Simulation summary

Li3BC2 in C2/m / vdW-DF-cx / mean atomic volume: 10 Å3/atom
HfBeSi in P-6m2 / r2SCAN+rVV10 / mean atomic volume: 14 Å3/atom
Bi5Sb3C6H12Te10Cl4 in P1 / rev-vdW-DF2 / mean atomic volume: 23 Å3/atom
MgTa2N3 in P63/mcm / r2SCAN / mean atomic volume: 10 Å3/atom
α-WB / PBEsol / mean atomic volume: 10 Å3/atom; vs experiment: volume = 10.27 Å³/atom (diffraction)
Bi3Rh3O11 in P-1 / r2SCAN / mean atomic volume: 13 Å3/atom
ZrW2N4 in Pnnm / r2SCAN / mean atomic volume: 11 Å3/atom
CsAl3SnSb2 in Ama2 / r2SCAN / mean atomic volume: 32 Å3/atom
LaO(O2) in C2/m / r2SCAN+rVV10 / mean atomic volume: 13 Å3/atom
MoNi in Pmma / PBEsol / mean atomic volume: 13 Å3/atom
TiGeTe in P4/nmm / r2SCAN / mean atomic volume: 22 Å3/atom
CaV2O5 in Pmmn / r2SCAN+U / mean atomic volume: 12 Å3/atom
LuRe3B2 in P6/mmm / r2SCAN / mean atomic volume: 14 Å3/atom
Fe2Al2As2O9 in Pbam / r2SCAN+U / mean atomic volume: 12 Å3/atom
NiTi2O5 in Cmcm / r2SCAN / mean atomic volume: 11 Å3/atom
MgTiTaN3 in C2/m / r2SCAN / mean atomic volume: 10 Å3/atom
ZnBeTe2 in P-4m2 / r2SCAN+rVV10 / mean atomic volume: 25 Å3/atom
ZnTaWN3 in R3m / r2SCAN+rVV10 / mean atomic volume: 10 Å3/atom
BeAl2GeN4 in Pmn21 / r2SCAN / mean atomic volume: 10 Å3/atom
Cs2(NO3)(N3) in P21 / r2SCAN+rVV10 / mean atomic volume: 19 Å3/atom
CaSnO3 in Pnma / HSE06 / mean atomic volume: 12 Å3/atom; vs experiment: volume = 12.42 Å³/atom (diffraction)
SmRhIn in P-62m / r2SCAN / mean atomic volume: 22 Å3/atom; vs experiment: volume = 21.57 Å³/atom (diffraction)
double perovskite La2MgGeO6 / HSE06 / mean atomic volume: 12 Å3/atom
Cu3GeS4 in I-42m / r2SCAN+rVV10 / mean atomic volume: 18 Å3/atom; vs experiment: Cu3GeS4 (C2/c): volume = 28.57 Å³/atom (296 K, diffraction)
RhIrSe3 in P2_1/c / r2SCAN+rVV10 / mean atomic volume: 19 Å3/atom
Cu2In6O5Br5 in Immm / r2SCAN / mean atomic volume: 22 Å3/atom
ZnBe4Te4Se in R3m / HSE06 / mean atomic volume: 23 Å3/atom
In3AsSe6 in P-1 / r2SCAN+rVV10 / mean atomic volume: 27 Å3/atom
beta-MnO2 in P42/mnm / HSE06 / mean atomic volume: 9 Å3/atom; vs experiment: volume = 9.30 Å³/atom (diffraction)
In3GeO6 in Cmc21 / r2SCAN / mean atomic volume: 13 Å3/atom
Al2TiO5 in Pbam / HSE06 / mean atomic volume: 11 Å3/atom
CdZnTe2 in R3m / HSE06 / mean atomic volume: 32 Å3/atom